Simulation summary

Q: What does DFT (PBEsol) give for AcAl11GeO17N2 (Cmc21)?
A: The volume per atom is 9.4 Å³/atom.

Task: estimate the r2SCAN+rVV10 result for Cs2PdBr4 (P4_2/mnm, tetragonal).
Answer: volume per atom 40.0 Å³/atom

Task: estimate the DFT (r2SCAN) result for Sc3RhO6 (R-3, rhombohedral).
Answer: volume per atom 11.6 Å³/atom

Task: estimate the r2SCAN+rVV10 result for KLuSnO4 (Pmc2_1, orthorhombic).
Answer: volume per atom 13.5 Å³/atom

Q: What does r2SCAN+rVV10 give for half-Heusler ZrRuSb?
A: The volume per atom is 20.8 Å³/atom.

When Na3YCl6 (P21/c) is measured, the volume is 25.23 Å³/atom (293 K, diffraction).
Task: estimate the r2SCAN+rVV10 result for Na3YCl6 (R-3, rhombohedral).
Answer: volume per atom 26.4 Å³/atom

Q: What does r2SCAN+rVV10 give for Zn2GaSe3Br (P1, triclinic)?
A: The volume per atom is 24.4 Å³/atom.

Task: estimate the DFT (r2SCAN) result for Pt6Sn2P (I4/mmm, tetragonal).
Answer: volume per atom 17.0 Å³/atom

Q: What does DFT (r2SCAN) give for FeBrCl (P222_1, orthorhombic)?
A: The volume per atom is 28.4 Å³/atom.

Q: What does DFT (r2SCAN) give for ordered Rb0.5K0.5I (Fm-3m, cubic)?
A: The volume per atom is 41.6 Å³/atom.

When Zn3TeO6 (C2/c) is measured, the volume is 11.32 Å³/atom (293 K, diffraction).
Q: What does DFT (r2SCAN) give for Zn3TeO6 (R-3)?
A: The volume per atom is 11.2 Å³/atom.

In the lab, BiCuS2 (Pnma) shows a volume of 21.85 Å³/atom (diffraction).
Task: estimate the DFT (r2SCAN) result for emplectite BiCuS2.
Answer: volume per atom 22.0 Å³/atom

When NdIr4B4 (P42/n) is measured, the volume is 12.81 Å³/atom (diffraction).
Task: estimate the DFT (r2SCAN) result for NdIr4B4 (P4_2/n, tetragonal).
Answer: volume per atom 12.9 Å³/atom

Q: What does r2SCAN+rVV10 give for K3PtAs (Cmcm, orthorhombic)?
A: The volume per atom is 31.9 Å³/atom.

Task: estimate the DFT (r2SCAN) result for LaRhPb (P-62m, hexagonal).
Answer: volume per atom 24.0 Å³/atom

Task: estimate the DFT (PBEsol) result for YCu2P2 (P-3m1, trigonal).
Answer: volume per atom 16.3 Å³/atom